Q: What does PET-OMat-S (machine-learned potential) give for tetragonal ordered MgSe$_{0.8}$Te$_{0.2}$ (space group I-4m2)?
A: The shear modulus (Hill average) is 14.47 GPa, the Young's modulus (Hill average) is 38.93 GPa, the elastic constant C11 is 65.68 GPa, the elastic constant C12 is 24.30 GPa, the elastic constant C13 is 36.01 GPa and the elastic constant C33 is 52.79 GPa.

Q: What does rev-vdW-DF2 give for orthorhombic BC$_{2}$N (space group P222$_{1}$) (under biaxial strain of -0.8% in the (010) plane) (remark: doubtful: it includes the strain energy of another functional's geometry)?
A: The energy relative to the unstrained cell is 5.207 meV/atom.

Q: What does PET-OMat-S (machine-learned potential) give for orthorhombic ScPb$_{2}$TaO$_{6}$ (space group Amm2) (+2% equibiaxial strain in (001), other strain components zero)?
A: The energy relative to the unstrained cell is 9.518 meV/atom and the mean in-plane stress, positive in tension is 5.082 GPa.

Q: What does PET-OMat-S (machine-learned potential) give for orthorhombic Sr$_{2}$Mn$_{2}$SiGe (space group Pmm2)?
A: The shear modulus (Hill average) is 18.12 GPa and the Young's modulus (Hill average) is 46.69 GPa.

Q: What does RPBE give for monoclinic TaPtS$_{4}$ (space group P2/m) (remark: doubtful: it includes the strain energy of another functional's geometry)?
A: The formation energy is -0.5 eV/atom.

Q: What does MACE-MPA-0 (machine-learned potential) give for orthorhombic TlNbO$_{4}$ (space group Cmmm)?
A: The bulk modulus is 131 GPa.

Q: What does PBEsol give for tetragonal Ti$_{2}$CrMoAl$_{12}$ (space group P4/mmm) ([100] axis strained by +2.25%, remaining dimensions unchanged)?
A: The mean distance to the nearest neighbour is 2.710 Å, the shortest distance from Mo to its first shell of neighbours is 2.710 Å and the longest distance from Mo to its first shell of neighbours is 2.873 Å.

Task: estimate the PBE result for TiAg (space group P4/nmm).
Answer: volume 17 Å³/atom
Experiment gives TiAg (P4/mmm) a volume of 17.17 Å³/atom (diffraction).

Q: What does MACE-MPA-0 (machine-learned potential) give for hexagonal Ni$_{3}$Pd (space group P-6m2)?
A: The elastic constant C44 is 65.36 GPa, the Poisson's ratio (Hill average) is 0.326, the longitudinal speed of sound in a polycrystal is 5.561 km/s, the transverse speed of sound in a polycrystal is 2.826 km/s and the elastic Debye temperature is 409.4 K.

Q: What does GFN1-xTB (tight binding) give for HfTi3O8 (space group C2/m) (+0.75% uniaxial strain along [001])?
A: The hole mass (harmonic mean over directions) is 0.817 m_e, the energy relative to the unstrained cell is 0.209 meV/atom and the uniaxial stress, positive in tension is 0.937 GPa.

Q: What does PBEsol give for trigonal ZrNb$_{5}$CN$_{5}$ (space group P3m1)?
A: The formation energy is -1.3 eV/atom.

Task: estimate the LDA result for cubic BaCl2 (space group Fm-3m) (+1% uniaxial strain along [001]).
Answer: static dielectric constant 7
Experiment gives unstrained BaCl2 (Pnma) a static permittivity of 9.81 (298 K).

Task: estimate the PBEsol result for rhombohedral InAsNi$_{2}$O$_{6}$ (space group R3).
Answer: magnetic moment 0.0 μB/atom

Task: estimate the PBE result for hexagonal BaPbMn$_{2}$O$_{6}$ (space group P-6m2).
Answer: hole mass (harmonic mean over directions) 2.457 m_e and largest spin moment on one atom 2.723 μB

Q: What does LDA give for cubic Na$_{3}$Hg (space group Fm-3m)?
A: The density of states within about 0.2 eV of the Fermi level is 0.403 states/eV per atom and the mean Fermi velocity is 8.263 10⁵ m/s.

Task: estimate the LDA result for tetragonal Ba$_{2}$ZrSnO$_{6}$ (space group P4/mmm) ([001] axis strained uniaxially by -1.5%) (remark: doubtful).
Answer: hole mass (harmonic mean over directions) 1.111 m_e

Q: What does Tersoff (force field) give for 27R-silicon carbide ([1-100] axis strained uniaxially by +3.6%)?
A: The energy relative to the unstrained cell is 19.68 meV/atom and the uniaxial stress, positive in tension is 17.13 GPa.

Task: estimate the PET-OMat-S (machine-learned potential) result for hexagonal Mg$_{2}$SbBr (space group P-6m2) (remark: without LO-TO splitting).
Answer: highest zone-center phonon 232 cm-1

Q: What does PBE+D3(BJ) give for ZrSnTe4 (space group P2/m)?
A: The density of states within about 0.2 eV of the Fermi level is 0.468 states/eV per atom.

Q: What does PBE+rVV10L give for rhombohedral RhCo (space group R-3m) (pressure: 12 GPa)?
A: The magnetic moment is 0.9 μB/atom.

Task: estimate the GFN1-xTB (tight binding) result for monoclinic ordered Ga$_{0.2}$Al$_{0.8}$As (space group Cm) ([001] axis strained uniaxially by -1%).
Answer: volume 22 Å³/atom

Q: What does CHGNet 0.3.0 (machine-learned potential) give for L12 TaIr$_{3}$ (under biaxial strain of +2.25% in the (001) plane)?
A: The energy relative to the unstrained cell is 6.549 meV/atom and the mean in-plane stress, positive in tension is 2.889 GPa.

Task: estimate the PBE result for rhombohedral Hf$_{4}$NbN$_{5}$ (space group R-3m).
Answer: density of states within about 0.2 eV of the Fermi level 0.322 states/eV per atom

Task: estimate the HSE06@PBE result for monoclinic ordered Sn$_{0.0625}$Ge$_{0.1875}$Si$_{0.75}$ (space group Cm) (+2.4% equibiaxial strain in (100), other strain components zero).
Answer: computed smallest direct gap 1.044 eV